When sulfur (P2$_1$/c, #14) (-2.4% biaxial strain in the (100) plane) is calculated with HSE06+D3(BJ), the calculated band gap is 3.26 eV. Experiment gives unstrained S (Fddd) a band gap of 2.5 eV.

We ran PBEsol on Zr2InC MAX phase (P63/mmc) and found that its bulk modulus is 129 GPa. When it is measured, the bulk modulus is 127 GPa (MAX phase).

We ran vdW-DF-cx on MnNi5Zn6 (Immm) and found that its density of states within about 0.4 eV of the Fermi level is 0.443 states/eV per atom, its spin polarisation near the Fermi level is -22.53 % and its largest spin moment on one atom is 3.083 μB.

We ran HSE06 on silver dicyanamide (Pnma, #62) (-3% biaxial strain in the (001) plane) and found that its calculated band gap is 4.57 eV.

We ran r2SCAN+SOC on Nb$_2$TaSi$_3$Ge$_3$ (C2, #5) and found that its energy of formation is -0.37 eV/atom.

We ran MACE-MPA-0 (machine-learned potential) on Ga$_2$Au$_2$Sr (P4/nmm, #129) and found that its energy of formation is -0.60 eV/atom.

We ran SevenNet-0 (machine-learned potential) on anatase-type zirconia (I4$_1$/amd, #141) and found that its volume is 14.9 Å³/atom. When ZrO2 (P21/c) is measured, the volume is 11.88 Å³/atom (diffraction).

We ran SG4 on ordered CuInSe$_{1.75}$S$_{0.25}$ (Imm2, #44) (-3.6% uniaxial strain along [010]) and found that its calculated band gap is 0.00 eV.

When 3R-calcium digermanide (R$\bar{3}$m, #166) is calculated with LDA, the density of states within about 0.2 eV of the Fermi level is 0.181 states/eV per atom, the mean Fermi velocity is 4.520 10⁵ m/s, the shear modulus (Hill average) is 43.46 GPa, the Young's modulus (Hill average) is 104.7 GPa, the elastic constant C11 is 113.3 GPa and the elastic constant C12 is 31.09 GPa.

When Ni$_4$Y$_2$MgSi$_3$ (P$\bar{4}$m2, #115) (+1.5% biaxial strain in the (110) plane, other dimensions held) is calculated with HSE06, the density of states within about 0.2 eV of the Fermi level is 0.401 states/eV per atom.

We ran r²SCAN on Ni$_2$Ti$_5$Si$_2$Ge$_2$ (P3m1, #156) and found that its density is 5.536 g/cm³, its mean distance to the nearest neighbour is 2.504 Å, its lattice constant a is 4.329 Å, its lattice constant c is 10.31 Å and its mean distance from the Ti site to its first shell of neighbours is 2.736 Å.

When ordered Co$_2$HfSi$_{1.5}$Ge$_{0.5}$ (Amm2, #38) is calculated with r²SCAN, the volume is 13.3 Å³/atom.

We ran MACE-MPA-0 (machine-learned potential) on VFeCoNi (Pmmm) (at 3 GPa) and found that its volume is 11.1 Å³/atom.

When Al$_4$Ga$_3$PdCa$_2$ (P$\bar{4}$m2, #115) is calculated with HSE06, the density of states within about 0.2 eV of the Fermi level is 0.269 states/eV per atom, the shear modulus (Hill average) is 29.88 GPa, the Young's modulus (Hill average) is 78.32 GPa, the elastic constant C11 is 97.88 GPa, the elastic constant C12 is 49.67 GPa and the elastic constant C13 is 49.46 GPa.

We ran r²SCAN on RuMo$_5$ (C2/m, #12) and found that its energy of formation is 0.27 eV/atom.

When BiMgRaH (P3m1, #156) is calculated with r²SCAN, the energy of formation is -0.75 eV/atom.

We ran r²SCAN on ZrPdAg (I4mm) and found that its density of states within about 0.2 eV of the Fermi level is 0.418 states/eV per atom, its mean Fermi velocity is 4.994 10⁵ m/s, its shear modulus (Hill average) is 51.12 GPa, its Young's modulus (Hill average) is 137.0 GPa, its elastic constant C11 is 179.9 GPa and its elastic constant C12 is 144.2 GPa.

When Ni$_2$CeMgP$_2$ (P$\bar{3}$m1, #164) is calculated with PBEsol, the density of states within about 0.2 eV of the Fermi level is 0.676 states/eV per atom.

When Nb$_5$Ge$_3$ (I4/mcm, #140) (+1% biaxial strain in the (100) plane) is calculated with r²SCAN, the lattice constant c is 12.15 Å, the density is 8.314 g/cm³, the mean distance to the nearest neighbour is 2.638 Å, the shortest distance from Ge to its first shell of neighbours is 2.547 Å, the longest distance from Ge to its first shell of neighbours is 3.037 Å and the strain normal to the (100) plane is -0.595 %. Experimentally, unstrained Nb5Ge3 (W5Si3 type, I4/mcm) has a = 10.146, c = 5.136 Å and a density of 8.55 g/cm³ (X-ray density).

When Ir$_2$ZrTiY (I$\bar{4}$m2, #119) is calculated with HSE03, the density of states within about 0.2 eV of the Fermi level is 0.773 states/eV per atom.

We ran WC on ordered TiSi$_{0.75}$Ge$_{0.25}$ (P2/m, #10) (+1.5% uniaxial strain along [100]) and found that its density of states within about 0.2 eV of the Fermi level is 0.548 states/eV per atom, its energy relative to the unstrained cell is 1.159 meV/atom and its uniaxial stress, positive in tension is 1.573 GPa.

When CoAuMnGe (F$\bar{4}$3m, #216) is calculated with PBEsol, the energy of formation is 0.16 eV/atom.

When In$_2$YLaO$_6$ (P4/mmm, #123) is calculated with PBEsol, the energy of formation is -2.15 eV/atom.

When CdAg$_2$AuSc$_4$ (R$\bar{3}$m, #166) is calculated with PBEsol (remark: without LO-TO splitting), the top optical phonon is 212 cm-1.